DFT results

TaRh2Cu (space group P4/mmm) / rSCAN / N(E) within ~0.2 eV of E_F: 0.160 states/eV per atom / Fermi-surface average of v_F: 5.730 10⁵ m/s
SrCa2SnO (space group P4/mmm) / GGA-PBEsol (remark: doubtful: the cell and its end members may not have kept one structure) / mixing energy relative to Ca3SnO and Sr3SnO in the Pm-3m structure: 23.01 meV/atom
Pd3PtSn4 (space group Pm) / r²SCAN / N(E) within ~0.4 eV of E_F: 0.260 states/eV per atom / maximum phonon frequency at Γ (simulation cell): 188.0 1/cm / mixing energy relative to PdSn and PtSn in the Pnma structure: -8.927 meV/atom
TlAs (space group P4/nmm) / rev-vdW-DF2 / calculated E_g: 0.00 eV
Ge2Nb4GaSiSb4 (space group I-42m) / optB88-vdW / N(E) within ~0.4 eV of E_F: 0.276 states/eV per atom
tetragonal hafnium oxide, uniaxially strained by -1% along [110] / r²SCAN / directionally averaged long-wavelength refractive index: 2.174; vs experiment: unstrained HfO2 (phase not stated): refractive index = 1.95 (infrared)
MgCd5S2Te4 (space group P3m1), at 3 GPa / r²SCAN / calculated smallest valence-to-conduction band gap at the same k-point: 0.708 eV
zinc-blende ZnS (space group F-43m), uniaxially strained by -1% along [001] / GGA-PBEsol / total (electronic + ionic) dielectric constant: 8.9; vs experiment: unstrained ZnS (F-43m): static permittivity = 8.9 (300 K, oscillator fit to infrared reflectivity)